When CdCl2-type NiCl2 in No. 166 (at 3 GPa) is calculated with LDA, the net moment is 0.67 μB/atom.
When ZrO2 in No. 152 is calculated with PET-OMat-S (machine-learned potential), the volume is 25.7 Å³/atom. In the lab, ZrO2 (P21/c) shows a volume of 11.74 Å³/atom (diffraction).
When In3PAs2 in No. 156 is calculated with GGA-PBEsol, the energy of formation is -0.19 eV/atom.
When Sr2NiSn3O9 in No. 42 is calculated with PBE+U, the volume is 13.4 Å³/atom.
We ran optB88-vdW on δ-NbN and found that its volume is 11.0 Å³/atom. As measured, NbN (Fm-3m) has a volume of 10.47 Å³/atom (diffraction).
When orthorhombic MgSiN2 (+2.4% uniaxial strain along [010], other dimensions held) is calculated with GGA-PBEsol, the mean distance to the nearest neighbour is 1.839 Å, the shortest distance from N to its first shell of neighbours is 1.748 Å and the longest distance from N to its first shell of neighbours is 1.773 Å.
We ran PBEsol+D3 on wurtzite AlN in No. 186 and found that its bulk modulus is 201 GPa. When it is measured, the bulk modulus is 201 GPa (ceramic, hot pressed, 1% porosity).
We ran HSE on a two-dimensional (2D) nanosheet of MoSeTe (remark: doubtful) and found that its electron affinity is 4.12 eV.
When SrTiN2 in P4/nmm (at 5 GPa) is calculated with HSE, the computed smallest direct gap is 1.813 eV. In experiments on SrTiN2 (P4/nmm) at ambient pressure, the band gap is 1.63 eV (polycrystal, optical absorption edge).
When Cs4InNbBr12 in R-3m is calculated with SevenNet-l3i5 (machine-learned potential), the volume is 40.7 Å³/atom.
When ScY6Li in No. 187 is calculated with PET-MAD-S 1.6 (machine-learned potential), the bulk modulus is 33 GPa.
When ordered GaP0.75Sb0.25 in No. 8 is calculated with GGA-PBE, the energy of formation is -0.31 eV/atom.
We ran GFN1-xTB (tight binding) on TaSi5C6 in No. 156 (remark: without LO-TO splitting) and found that its top optical phonon is 795 cm-1.
When NbAu2 in No. 191 (at 3 GPa) is calculated with MACE-MPA-0 (machine-learned potential), the volume is 17.2 Å³/atom. In experiments on NbAu2 (P6/mmm) at ambient pressure, the volume is 16.89 Å³/atom (diffraction).
We ran GGA-PBEsol on FeCo2 in No. 160 (-1.5% biaxial strain in the (10-10) plane) (remark: doubtful) and found that its energy relative to the unstrained cell is 5.908 meV/atom.
When VAu4 in No. 87 is calculated with GGA-PBEsol (remark: not the ground state), the net moment is 0.40 μB/atom. When it is measured, the saturation moment per atom is 0.2 μB (0 K, approximate value, ordered alloy).